{"formula": "Si2ON2", "sg": "Cmc21", "xc": "HSE06", "calculated E_g (direct) [eV]": 6.68}
{"formula": "Cu2Ga2SeS3", "sg": "C2", "xc": "HSE06", "magnetization M [μB/atom]": 0.00}
{"formula": "Ta3S2", "sg": "I4/mmm", "xc": "vdW-DF-cx", "cell volume per atom [Å³/atom]": 16.5, "measured": "Ta3S2 (Aem2): volume = 18.05 Å³/atom (diffraction)"}
{"formula": "Bi2In4S9", "sg": "#165", "xc": "Boltzmann equation in r2SCAN", "ratio of coherence conductivity κ_c to total lattice thermal conductivity κ_L at room temperature (BTE with the r2SCAN functional) [%]": 23.05, "κ_L,max/κ_L,min at room temperature (r2SCAN, BTE)": 1.37, "lowest principal lattice thermal conductivity at room temperature from the phonon Boltzmann equation with r2SCAN force constants [W/mK]": 1.47, "average phonon linewidth-to-frequency ratio at room temperature from the Boltzmann transport equation with r2SCAN [%]": 4.29, "average κ_L at room temperature (BTE, r2SCAN) [W/mK]": 1.65}
{"formula": "Mn3Fe4", "sg": "#139", "xc": "r²SCAN", "remark": "the magnetic order is undecided", "magnetization M [μB/atom]": 0.54}
{"formula": "Y2Mn2Si2C", "sg": "C2/m", "xc": "r²SCAN", "magnetization M [μB/atom]": 0.00}
{"formula": "Ba3CeSe7", "sg": "#44", "xc": "r2SCAN+rVV10", "magnetization M [μB/atom]": 0.00}
{"formula": "Sr3Al2Ge2", "sg": "Immm", "xc": "r²SCAN", "optical transmission window width above the lowest-energy plasmon [eV]": 0.05, "hyperbolic bandwidth [eV]": 0.37, "metric chroma (C*)": 2, "lightness L*": 72, "a*": 0.00, "b* value": -2}